Fe7Ni5 [Cmmm] | r²SCAN | volume 11.4 Å³ per atom
calcium oxide | r²SCAN+rVV10 | volume 13.6 Å³ per atom; vs measured: volume 13.97 Å³/atom (293 K, diffraction)